GGA-PBE gives orthorhombic Mg3Li9Ge4 in Pmm2 a volume per atom of 18.2 Å^3/atom.
r2SCAN+U predicts that BiFe3O6 in R3 has a volume per atom of 11.4 Å^3/atom.
r²SCAN gives tetragonal CrSrO2 in I-42d a volume per atom of 14.1 Å^3/atom.
r2SCAN+rVV10 gives hexagonal Ni2LaSbO6 in P63/m a volume per atom of 13.2 Å^3/atom.
r²SCAN gives monoclinic Sn2Pt2La in C2/m a volume per atom of 23.3 Å^3/atom.
r2SCAN+rVV10 gives RbSrCaCl5 in P21/c a volume per atom of 26.3 Å^3/atom.
r2SCAN+rVV10 predicts that tetragonal NaSiB5 in P4mm has a volume per atom of 12.1 Å^3/atom.
r²SCAN predicts that PdRuO4 in Cmmm has a volume per atom of 10.6 Å^3/atom.
r2SCAN+rVV10 predicts that tetragonal MnLiSb in P4/nmm has a volume per atom of 21.5 Å^3/atom.
r²SCAN predicts that orthorhombic ordered Cs0.75Li0.25Sn in Pmmn (no spin) has a volume per atom of 44.9 Å^3/atom.
r²SCAN predicts that rhombohedral Lu2C3N6 in R-3c has a volume per atom of 15.2 Å^3/atom. In experiments on Lu2C3N6 (R-3c), the volume is 15.13 Å³/atom (293 K, diffraction).
r²SCAN gives monoclinic MoCrNa2S4 in P2/c a volume per atom of 18.2 Å^3/atom.
r2SCAN+rVV10 predicts that monoclinic CsPSe4 in C2/m has a volume per atom of 40.2 Å^3/atom.
r²SCAN predicts that tetragonal CuCaN in P4/mmm has a volume per atom of 15.3 Å^3/atom.
r²SCAN gives LaMnPN in P4/nmm a volume per atom of 15.0 Å^3/atom.
HSE06 predicts that hexagonal BeLiSb in P63mc has a volume per atom of 16.7 Å^3/atom. In the lab, BeLiSb (P63mc) shows a volume of 16.78 Å³/atom (diffraction).